First-principles data

Within r²SCAN, orthorhombic AlFeSc2Si (Imm2) is found to have a density of 3.83 g/cm³, a cohesive energy of 4.63 eV/atom and a states at Fermi level of 0.57 per eV per atom.
Within r²SCAN, orthorhombic PtNaKAs2 (Cmcm) is found to have a calculated least direct gap of 0.51 eV.
Within r²SCAN, tetragonal WEuN2H (P4/mmm) is found to have a bulk modulus of 199 GPa.
Cs2MnCrCl6 (I4/mmm) was studied in r²SCAN+rVV10, where its largest atomic moment equals 4.33 μB, its magnetisation equals 0.00 T and its lead of parallel spins over the best other order equals -7 meV per magnetic atom.
Within rev-vdW-DF2, orthorhombic HgIBr (Cmc21) is found to have a net moment of 0.00 μB per atom.
K2NaCrF6 (Fm-3m) was studied in r²SCAN, where its shear modulus equals 31 GPa and its Young's modulus equals 78 GPa.
trigonal Ag2LiSe2 (P-3m1) was studied in r²SCAN, where its volume equals 20.9 Å³ per atom.
Within r²SCAN, tetragonal Mn2MgO4 (I41/amd) is found to have a volume of 10.8 Å³ per atom. When Mn2MgO4 (I41/amd) is measured, the volume is 10.88 Å³/atom (diffraction).
Within r²SCAN, orthorhombic Ga2Au2Sr (Pmmn) is found to have an energy of formation of -0.61 eV per atom.
KCu2NbS4 (P-42m) was studied in HSEsol, where its calculated least direct gap equals 3.07 eV and its density equals 2.90 g/cm³.
Within HSE, K2SnBr6 (P4/mnc) is found to have a calculated band gap of 2.63 eV.
Within r²SCAN, K2PbBi3 (P63/mmc) is found to have an energy of formation of -0.35 eV per atom.
LiCo3CrS5 (R-3m) was studied in r²SCAN, where its density equals 3.84 g/cm³, its energy above competing phases equals 42 meV/atom and its cohesive energy equals 4.18 eV/atom.
orthorhombic SnCsBr3 (Pna21) was studied in r²SCAN+rVV10, where its net moment equals 0.00 μB per atom.
Within r²SCAN, hexagonal EuF3 (P63/m) is found to have a calculated least direct gap of 0.75 eV.
tetragonal Mn4CN2 (P4/mmm) was studied in r²SCAN, where its density equals 6.22 g/cm³, its energy above competing phases equals 77 meV/atom, its cohesive energy equals 4.66 eV/atom and its states at Fermi level equals 0.40 per eV per atom.